Hole mobility at 300 K: theory against experiment

diamond cubic Si (Fd-3m): calculated: PBEsol on HSE06 bands + SOC 553.4 cm²/(V s) | measured: 480 cm²/(V s) (295 K, drift mobility); 475 cm²/(V s) (single crystal, 300 K, intrinsic); 470 cm²/(V s) (diamond, 298 K)
zinc-blende AlAs (F-43m): calculated: PBEsol on HSE06 bands + SOC 188.5 cm²/(V s) | measured: 100 cm²/(V s) (approximate)
diamond-cubic Ge: calculated: PBEsol on HSE06 bands + SOC 1828 cm²/(V s) | measured: 1900 cm²/(V s) (cubic, 300 K); 0.182 m²/(V s), or 1820 cm²/(V s) (300 K); 1860 cm²/(V s) (300 K, heavy-mass holes); 0.2 m²/(V s), or 2000 cm²/(V s) (300 K)
zinc-blende BP (F-43m): calculated: PBEsol on HSE06 bands + SOC 1017 cm²/(V s) | measured: 70 cm²/(V s) (sphalerite, low-temperature, 298 K); 500 cm²/(V s) (1e+18 carriers per cm³, 295 K)